Computed values

MS2 predicts that B2 CoFe (space group Pm-3m) (remark: doubtful) has a near-Fermi-level density of states (DOS, window half-width ≈ 0.4 eV) of 0.480 states/eV per atom and an electron spin polarization in an energy window around E<sub>F</sub> of -42.41 %.
r2SCAN gives the (110) surface of calcium oxide (CaO) (slab thickness = 3.4 Å) an E<sub>vac</sub> − E<sub>CBM</sub> of 1.17 eV. In the lab, CaO (Fm-3m) shows an electron affinity of 1 eV.
r2SCAN gives zirconium silicon sulfide (ZrSiS) (space group P4/nmm) a unit-cell edge length a of 3.549 Å and a unit cell dimension c of 8.143 Å. In experiments on ZrSiS (P4/nmm), a = 3.546, c = 8.055 Å (tetragonal layered).
r2SCAN+D3(BJ) gives a VNbO<sub>4</sub>(010) slab (space group P2<sub>1</sub>/c) (slab thickness = 9.4 Å) a theoretical band gap of 0.00 eV.
PBE gives ZrRuSi (space group P-62m) a volume of 16.0 Å^3/atom. Experiment gives it a volume of 15.78 Å³/atom (diffraction).
PET-MAD-S 1.6 (machine-learned potential) predicts that a neutral Pb interstitial in PbSi4C5 (space group R3m) (30-atom cell, from the pure elements) has an E<sub>f</sub> of 9.14 eV.
PET-OMat-S (machine-learned potential) gives tantalum on the scandium site in C15 ScNi<sub>2</sub> (1 out of 8) a substitution energy of 1.07 eV.
rSCAN predicts that a Ga<sub>4</sub>PAsSb<sub>2</sub>(010) slab (space group Cm) (slab thickness = 6.2 Å) has an E<sub>vac</sub> − E<sub>CBM</sub> of 4.86 eV.
r2SCAN+rVV10 gives a two-dimensional (2D) nanosheet of PbSnSe<sub>2</sub>Te (space group R3m) (1-layer slab) a near-Fermi-level density of states (DOS, window half-width ≈ 0.2 eV) of 0.341 states/eV per atom.
LDA gives the (11-20) surface of wurtzite AlP (space group P63mc) (5.8 Å film) (remark: doubtful: it includes the strain energy of another functional's geometry) a surface energy per unit area of 1.05 J m⁻².
HSE03 gives Hf<sub>2</sub>TiGeO<sub>8</sub> (space group Pmmm) a theoretical band gap of 3.00 eV.
PET-MAD-S 1.6+D3(BJ) (machine-learned potential) predicts that a two-dimensional (2D) nanosheet of brucite MgH<sub>2</sub>O<sub>2</sub> (2 monolayers) has a cleaving energy of 0.62 J m⁻².
PBE+D3 predicts that a SrAl<sub>2</sub>Si<sub>2</sub>(11-20) slab (space group P-3m1) (slab thickness = 10.4 Å) (remark: doubtful: it includes the strain energy of another functional's geometry) has a surface energy per unit area of 0.97 J m⁻².
PBE predicts that a CrMnTe<sub>2</sub>(11-20) slab (space group R3m) (slab thickness = 4.4 Å) has an electron work function of 4.54 eV.
LDA gives scandium aluminate (ScAlO<sub>3</sub>) (space group R3c) an elastic constant C<sub>13</sub> of 108.0 GPa, an elastic constant C<sub>33</sub> of 262.8 GPa, an elastic constant C<sub>44</sub> of 110.4 GPa, a Voigt-Reuss-Hill Poisson ratio ν<sub>VRH</sub> of 0.272, an isotropic aggregate V<sub>P</sub> of 9.064 km s⁻¹ and a transverse elastic wave velocity in the polycrystal of 5.073 km s⁻¹. In experiments on ScAlO3 (Pnma), the longitudinal speed of sound is 9.25 km/s (polycrystal, bulk density 4.15 g/cm3) and the transverse speed of sound is 4.86 km/s (polycrystal, bulk density 4.15 g/cm3).
PBE predicts that a neutral Hf interstitial in 1T-HfSe2 (space group P-3m1) (27-atom cell) has a theoretical energy of the lowest unoccupied state relative to the highest occupied state of 0.000 eV.
LDA (VWN) predicts that a (111) film of RuGe2 (about 14 Å thick, with Ag for the outermost Ge) has a theoretical band gap of 0.00 eV.
PBEsol predicts that the (111) surface of Mo3Ni (space group Pm-3m) (6.6 Å film) has a near-Fermi-level density of states (DOS, window half-width ≈ 0.2 eV) of 1.304 states/eV per atom.
PBEsol predicts that a neutral Fe-on-Bi antisite (site 1 of 2) in LaBi2FeO6 (space group R3) (30-atom cell, from the pure elements) (remark: doubtful) has an E<sub>f</sub> of 1.34 eV.
PET-OMAD-S+D3(BJ) (machine-learned potential) predicts that ordered Cd<sub>0.75</sub>Zn<sub>0.25</sub>Se (space group Cm) has an enthalpy of formation of -0.50 eV per atom.
LDA gives zinc tin nitride (ZnSnN<sub>2</sub>) (space group P-6m2) a near-Fermi-level density of states (DOS, window half-width ≈ 0.4 eV) of 0.138 states/eV per atom.
r2SCAN+rVV10 gives a two-dimensional (2D) nanosheet of iron(II) sulfide (FeS) (space group P4/nmm) (2 monolayers) (remark: doubtful) a cleaving energy of 0.43 J m⁻².
LDA gives carbon on the nitrogen site (site 2 of 2) in beta-silicon nitride (space group P6<sub>3</sub>/m) (1 out of 16) a theoretical widest gap in the density of states around E<sub>F</sub> of 2.869 eV and a theoretical energy of the lowest unoccupied state relative to the highest occupied state of 0.000 eV. As measured, undoped Si3N4 (amorphous) has a band gap of 5.0 eV (stoichiometric).
PBE predicts that an In<sub>2</sub>GaAl<sub>2</sub>As<sub>5</sub>(11-20) slab (space group R3m) (slab thickness = 4.2 Å) has a surface energy per unit area of 0.42 J m⁻².